{"compound": "cubic CsHgCl3", "space_group": "Pm-3m", "system": "+1.5% strain along [110], no Poisson relaxation", "method": "PBE", "energy relative to the unstrained cell [meV/atom]": 0.821, "uniaxial stress, positive in tension [GPa]": 0.571}
{"compound": "orthorhombic Mo2CrN3", "space_group": "Cmc2_1", "method": "PBEsol", "lattice constant a [Å]": 2.784, "lattice constant b [Å]": 14.52, "lattice constant c [Å]": 5.462, "density [g/cm³]": 8.601, "mean distance to the nearest neighbour [Å]": 2.074}
{"compound": "ScAlN2", "space_group": "P3m1", "method": "LDA", "mean electronic relative permittivity": 5.941}
{"compound": "Ag2TaNbO6", "space_group": "R3", "method": "PBE", "elastic constant C13 [GPa]": 100.6, "elastic constant C33 [GPa]": 209.5, "elastic constant C44 [GPa]": 26.47, "Poisson's ratio (Hill average)": 0.381, "longitudinal speed of sound in a polycrystal [km/s]": 4.882, "transverse speed of sound in a polycrystal [km/s]": 2.139}
{"compound": "rhombohedral Cd3Zn2S4Se", "space_group": "R3m", "method": "Stillinger-Weber (force field)", "lowest optical phonon at the zone centre (negative if imaginary) [cm⁻¹]": 48.60}
{"compound": "orthorhombic InGa6Sb7", "space_group": "Imm2", "method": "PBEsol", "longest distance from Sb to its first shell of neighbours [Å]": 2.805}
{"compound": "cubic BTO", "system": "-4.5% biaxial strain parallel to (110), zero out-of-plane strain", "method": "PBE", "electron effective mass [electron masses]": 0.52, "measured": "unstrained BaTiO3 (phase not stated): electron mass 10 m_e (smallest effective mass, slightly oxygen-deficient)"}
{"compound": "tetragonal TaNiAl2", "space_group": "I4/mmm", "system": "in the TaNiGa2 lattice", "method": "PBEsol", "mean distance to the nearest neighbour [Å]": 2.692, "mean distance from the Al site to its 12 nearest neighbours [Å]": 2.738}
{"compound": "orthorhombic stannous oxide", "space_group": "Cmce", "method": "LDA", "remark": "doubtful: it includes the strain energy of another functional's geometry", "formation energy [eV per atom]": -1.44, "measured": "SnO (romarchite, P4/nmm): formation enthalpy -285.8 kJ/mol, or -1.481 eV/atom"}
{"compound": "tetragonal KSn2PCl6", "space_group": "P4/mmm", "system": "in the RbSn2PCl6 lattice", "method": "PBEsol", "mean distance to the nearest neighbour [Å]": 2.867, "mean distance from the K site to its 12 nearest neighbours [Å]": 3.612}
{"compound": "rhombohedral InGa5N6", "space_group": "R3", "system": "-0.8% (11-20) biaxial strain", "method": "rev-vdW-DF2", "hole mass (harmonic mean over directions) [m_e]": 0.348}
{"compound": "PbSi7C8", "space_group": "P3m1", "method": "PBE", "volume [Å³ per atom]": 11.4}
{"compound": "trigonal Tl2Ga2S3Se", "space_group": "P3m1", "method": "revTPSS", "remark": "doubtful: so small a gap may close between the k-points", "calculated band gap [eV]": 0.09}
{"compound": "hexagonal Mn6GaBi", "space_group": "P-6m2", "method": "PBE", "formation energy [eV per atom]": 0.24}
{"compound": "rhombohedral InGaAl3N5", "space_group": "R3m", "system": "+1% (0001) biaxial strain", "method": "PBE", "lattice constant a [Å]": 3.249, "lattice constant c [Å]": 39.62, "density [g/cm³]": 4.615, "mean distance to the nearest neighbour [Å]": 1.934, "shortest distance from N to its first shell of neighbours [Å]": 1.873, "longest distance from N to its first shell of neighbours [Å]": 2.095}
{"compound": "zinc-blende calcium telluride", "method": "HSE06@PBE", "calculated smallest direct gap [eV]": 3.881}
{"compound": "orthorhombic germanium(IV) sulfide", "method": "PBE+D3(BJ)", "formation energy [eV per atom]": -0.41, "measured": "GeS2 (P21/c): formation enthalpy -125 kJ/mol (at 298 K, by fluorine bomb calorimetry)"}
{"compound": "trigonal InGaP2", "space_group": "P3m1", "method": "HSE06", "calculated band gap [eV]": 1.53, "measured": "Ga0.5In0.5P (alloy, F-43m): band gap 1.9 eV (298 K, direct, random alloy (disordered Ga/In))"}
{"compound": "CuF2", "system": "sheet, -1.2% biaxial strain in its plane", "method": "PBEsol", "largest spin moment on one atom [μB]": 0.000}
{"compound": "In2AlAs3", "space_group": "Imm2", "method": "PBEsol", "calculated smallest direct gap [eV]": 0.295}
{"compound": "τ-Hf2Ni21B6", "method": "PBE", "formation energy [eV per atom]": -0.39}
{"compound": "B1 calcium sulphide", "method": "PBE", "hole mass (harmonic mean over directions) [m_e]": 0.506}
{"compound": "LaYNb2O8", "space_group": "C2", "system": "+2.25% shear strain between [100] and [010]", "method": "PBE", "energy relative to the unstrained cell [meV/atom]": 0.648, "shear stress [GPa]": 0.664}
{"compound": "cubic manganese metal", "space_group": "Fm-3m", "system": "under 6 GPa", "method": "LDA", "volume [Å³ per atom]": 9.9, "measured": "Mn (I-43m) at ambient pressure: volume 12.21 Å³/atom (298 K, diffraction)"}
{"compound": "cubic zirconium dioxide", "space_group": "Fm-3m", "method": "HSE06@PBE", "calculated smallest direct gap [eV]": 5.606, "measured": "ZrO2 (monoclinic, P21/c): smallest direct gap 5.3 eV (electron energy loss spectroscopy)"}
{"compound": "orthorhombic Cu5Cl3Br2", "space_group": "Immm", "method": "PBEsol", "remark": "doubtful: the gap is so narrow that the bands may be inverted", "electron effective mass [electron masses]": 0.22}
{"compound": "trigonal In3GaTeSe3", "space_group": "P3m1", "system": "[11-20], [1-100] shear strain component = +1.5%", "method": "HSE06@PBE", "calculated band gap [eV]": 0.62}
{"compound": "orthorhombic Mg2ZrTiO6", "space_group": "Amm2", "method": "SevenNet-l3i5 (machine-learned potential)", "formation energy [eV per atom]": -2.73}
{"compound": "trigonal TiSi2C3", "space_group": "P3m1", "system": "-2.25% (0001) biaxial strain", "method": "PET-OMat-S (machine-learned potential)", "volume [Å³ per atom]": 11.0}
{"compound": "trigonal GaAl3N4", "space_group": "P3m1", "method": "GW (G0W0 from PBEsol)", "calculated band gap [eV]": 4.64, "measured": "Al0.75Ga0.25N (alloy, wurtzite, P63mc): band gap 5.25 eV (film, 300 K, deep-UV photoluminescence)"}
{"compound": "cubic TaMo3C4", "space_group": "Pm-3m", "method": "AM05", "shear modulus (Hill average) [GPa]": 195.6, "Young's modulus (Hill average) [GPa]": 496.7, "elastic constant C12 [GPa]": 162.1, "elastic constant C44 [GPa]": 147.2}
{"compound": "rhombohedral MgCoO2", "space_group": "R3m", "method": "PBE+U", "remark": "not the ground state", "magnetic moment [μB per atom]": 0.75}